Computed values

According to r2SCAN, a thin (010)-oriented layer of PtCoSi2 (roughly 12 angstroms thick, using the ordered phase's crystallographic axes, outermost platinum atoms replaced by nickel) has a work function of 4.52 eV. According to PBEsol, F substituting for O in a sheet of SnO (1 in 18) has a work function of 2.82 eV. At the PBEsol level, LaSb2FeO6 [R3, no. 146] shows a computed maximum gap around the Fermi energy of 1.018 eV and a computed occupied-unoccupied gap of 1.018 eV. At the LDA level, a two-dimensional (2D) nanosheet of CdCl2 [P-4m2, no. 115] (4 layers thick) shows a conduction band minimum below the vacuum level of 5.18 eV. At the SevenNet-0+D3(BJ) (machine-learned potential) level, Cs2HF (11-20) [R-3m, no. 166] (6.5 Å slab) shows a specific surface energy of 0.30 J/m². According to PBEsol, neutral V_C in CSi7 [Amm2, no. 38] (simulation box of 32 atoms) has an avg. 1NN radial relaxation around the defect (+ outward, − inward) of -0.038 Å and a displacement d_max of the most displaced host atom of 0.267 Å. At the PBE+D3(BJ) level, a sheet of monoclinic InSe [C2/m] (2 layers) shows a conduction band minimum below the vacuum level of 4.00 eV. When InSe (layered, R3m) is measured, the electron affinity is 4.45 eV (few layers). According to HSE06@PBE, α-quartz SiO2 (0001) [P3221, no. 154] (7.3 Å slab) has an ionization energy of 9.80 eV. Measurements on SiO2 (amorphous) find an ionisation energy of 9.4 eV. At the vdW-DF-cx level, hcp Cu (0001) (8.4 Å slab) (remark: doubtful: it includes the strain energy of another functional's geometry) shows a specific surface energy of 1.72 J/m². Measurements on Cu (Fm-3m) find a mean surface energy of 1.7 J/m² (approximate, solid-vapour). According to PBEsol, MnFe [P4/mmm] (remark: doubtful) has a lattice parameter a of 2.425 Å, a cell parameter along the c axis of 3.429 Å, a crystal density of 9.125 g/cm^3, a mean NN distance of 2.425 Å and a closest atom–atom distance of 2.425 Å. At the PBEsol level, a two-dimensional (2D) nanosheet of CdI2-type HfS2 (4 layers thick) shows a computed band gap of 0.96 eV. In the lab, bulk HfS2 (P-3m1) shows a band gap of 1.9 eV. According to PBE+D3(BJ), GaIn2Se2S [Cm, no. 8] has a hole effective mass mh* harmonically averaged over directions of 0.215 m0. According to PBE, the (11-20) surface of InCu2Sb [P-6m2] (8.4 Å film) has a mean density of states in a window of roughly ±0.2 eV centred on EF of 0.531 states/eV per atom. At the PBEsol level, a thin (100)-oriented layer of WTa (~10 Å thick) shows a lattice parameter a of 4.508 Å, a lattice constant b of 4.573 Å, a mean NN distance of 2.693 Å and a vertical distance between the top and bottom atoms of 7.903 Å. According to SevenNet-0 (machine-learned potential), In2Ga5P7 [Imm2] has a Voigt–Reuss–Hill shear modulus of 29.23 GPa, a VRH Young's modulus of 76.84 GPa, a Poisson's ratio (Voigt–Reuss–Hill average) of 0.314 and a HV (empirical estimate) of 4.414 GPa. At the PBEsol+D3(BJ) level, B_Si in ordered Ge0.875Si0.125 [R3, no. 146] (substituted fraction x = 1/4) (remark: doubtful: it includes the strain energy of another functional's geometry) shows a substitution energy of 0.55 eV. According to rev-vdW-DF2, neutral S_i in ordered MoS0.75Se1.25 [P3m1, no. 156] (36-atom cell, μi = μi(pure element)) has a formation energy of 1.22 eV. At the r2SCAN level, neutral Fe_Os in Ni6FeOs [C2/m, no. 12] (32-atom cell, μi = μi(pure element)) (remark: doubtful: it includes the strain energy of another functional's geometry) shows a formation energy of -1.10 eV. According to PET-OMat-S (machine-learned potential), Si (001) (H-capped slab of thickness 9.5 Å) has an excess energy per unit surface area vs. the bulk and free H2 molecules of 0.384 J/m². At the PBEsol level, ZnCuMgO3 [P3m1, no. 156] shows a volume per atom of 11.6 A^3/atom. At the optB88-vdW level, a sheet of 1T-SnSe2 [P-3m1] (3 layers) shows a conduction band minimum below the vacuum level of 5.62 eV. In the lab, SnSe2 (P-3m1) shows an electron affinity of 5.18 eV (n-type). According to r2SCAN, the (110) surface of ScTaFeCo [P4mm] (4.3 Å film) has a magnetization M of 0.36 μB per atom. At the LDA level, HfOS (001) [P213, no. 198] (8.4 Å slab) shows an ionization energy of 5.19 eV. At the HSE06@PBE level, the (110) surface of rock-salt YN [Fm-3m] (6.9 Å film) shows a conduction band minimum below the vacuum level of 1.64 eV. According to TPSS, W substituting for Zr in HfZr2TiN4 [P4/mmm] (25% W) has a mean density of states in a window of roughly ±0.4 eV centred on EF of 0.367 states/eV per atom. According to PBEsol, neutral O_i in ordered Mg0.5Zn0.5O [Amm2, no. 38] ((10-10)-oriented, in-plane biaxial strain of -0.5%, supercell size 32 atoms) has a computed maximum gap around the Fermi energy of 1.411 eV and a computed occupied-unoccupied gap of 1.411 eV. When Mg0.5Zn0.5O (alloy, P63mc) is measured, the band gap is 4.5 eV (film). According to PBEsol, Lu_Y in AlRu3YSi [P-6m2, no. 187] (substituted fraction x = 1/6) has a mean density of states in a window of roughly ±0.4 eV centred on EF of 0.923 states/eV per atom. At the PET-MAD-S 1.6 (machine-learned potential) level, Sn2GeSeTe2 [P3m1, no. 156] (remark: without LO-TO splitting) shows a top zone-centre optical mode of 163 cm⁻¹. At the PBEsol level, ZnSe (110) (12.2 Å slab) shows a conduction band minimum below the vacuum level of 3.96 eV. In experiments on it, the electron affinity is 4.12 eV ((110) face, photoemission ionisation energy minus band gap). According to PBE0@PBE, HfSiO4 [Cmmm, no. 65] has a computed smallest direct gap of 4.427 eV. At the LDA level, W_Zr in Zr3O [P6322, no. 182] (substituted fraction x = 1/18) (remark: doubtful: it includes the strain energy of another functional's geometry) shows a substitution energy of 1.86 eV. According to PBEsol, Au (111) (4.7 Å slab) has a work function of 5.44 eV. As measured, it has a work function of 5.3 eV (single crystal, (111) face).